Formula, Space group, Case, Theory, Remark, Result, measured
MgHg3Te4, I-42m, -, HSE06, -, calculated band-gap energy 0.73 eV, -
RbSrCaO6I, No. 146, pressure: 5 GPa, PBEsol0, -, atomic volume 14.7 A^3/atom, -
HgZn3Se4, P3m1, -, r2SCAN, -, electron effective mass m* 0.09 m_e, -
PtLiZn, I4mm, -, PET-OMat-S (machine-learned potential), without LO-TO splitting, ω_max(Γ) 409 1/cm, -
Li2AlF5, No. 123, -, sX-LDA, doubtful: the cell isn't fully relaxed, electron effective mass m* 0.71 m_e, -
In4TeN3, No. 221, -, MS-B86bl, doubtful: the cell and its end members may not have kept one structure, ΔE_mix vs. Fm-3m InTe and Fm-3m InN 753.9 meV atom⁻¹, -
27R-SiC, R3m, "+3% uniaxial strain along [1-100], other dimensions held", PBEsol, without LO-TO splitting, ω_max(Γ) 921 1/cm, "unstrained SiC (3-layer polytype, F-43m): highest zone-centre phonon 795 cm⁻¹ (Raman)"
Sr3Ca3Pt3Ag2Au, No. 5, -, LDA, doubtful: it includes the strain energy of another functional's geometry, heat of formation -0.63 eV per atom, -
BiMoN3, No. 63, "under biaxial strain of -3% in the (001) plane, other dimensions fixed", PBEsol, -, lowest zone-center optical phonon frequency (negative if imaginary) 24.99 1/cm, -
TaTi2SiC4, No. 156, [0001] axis strained uniaxially by -2.4%, MACE-MPA-0 (machine-learned potential), -, total energy per atom referenced to zero strain 4.204 meV atom⁻¹; uniaxial stress (tension positive) -4.123 GPa, -
MnCoNi10, No. 12, -, PET-OMat-S (machine-learned potential), -, transverse acoustic velocity v_T in polycrystalline form 3.231 km/s; Debye temperature Θ_D from the average sound velocity 483.0 K, -
YCs2BiSeS3, No. 6, -, M11, -, calculated lowest direct bandgap 7.356 eV, -